Computed values

## AgMgInBr6 (P312)
HSE06 hybrid DFT results
calculated energy gap: 2.8 eV

## Na2CaZrO4 (P1)
HSE06 hybrid DFT results
calculated energy gap: 5.1 eV

## Cs2Cu2SnTe4 (C222, no. 21)
HSE06 hybrid DFT results
calculated energy gap: 0.8 eV

## Zn3Ga2Se6 (R3, no. 146)
HSE06 hybrid DFT results
calculated energy gap: 2.2 eV

## Pb2HgO2Br2 (C2/m)
DD-r²SCANH with spin-orbit coupling results
calculated energy gap: 3.4 eV

## GeHSeF (P21)
HSE06 hybrid DFT results
calculated energy gap: 1.8 eV

## KBaSb (F-43m, no. 216)
HSE06 hybrid DFT results
calculated energy gap: 1.8 eV

## K2PtCl6-type rubidium hexachlorotellurate
HSE06 hybrid DFT results
calculated energy gap: 3.1 eV
experimental value: optical gap 2.38 eV (300 K, diffuse reflectance)

## 2H-tin disulfide
GW (G0W0 from r²SCAN) results
calculated energy gap: 2.6 eV
experimental value: band gap 2.3 eV (hexagonal)

## ScTeI (Pmmn, no. 59)
DD-r²SCANH with spin-orbit coupling results
calculated energy gap: 1.3 eV

## Na2Mg(CO3)2 (R-3)
HSE06 hybrid DFT results
calculated energy gap: 6.6 eV

## RbBaBi (Pnma, no. 62)
HSE06 hybrid DFT results
calculated energy gap: 0.7 eV

## ZrCu4Ag (F-43m)
r2SCAN meta-GGA results
calculated energy gap: 0.0 eV

## TlBa2PaO6 (C2/m, no. 12)
r2SCAN meta-GGA results
calculated energy gap: 2.9 eV

## lead selenite (R3m, no. 160)
G0W0 with spin-orbit coupling results
calculated energy gap: 3.8 eV
experimental value: PbSeO3 (P21/m): band gap 3.17 eV

## K6(B3O6)(N3)3 (R32, no. 155)
r2SCAN meta-GGA results
calculated energy gap: 4.4 eV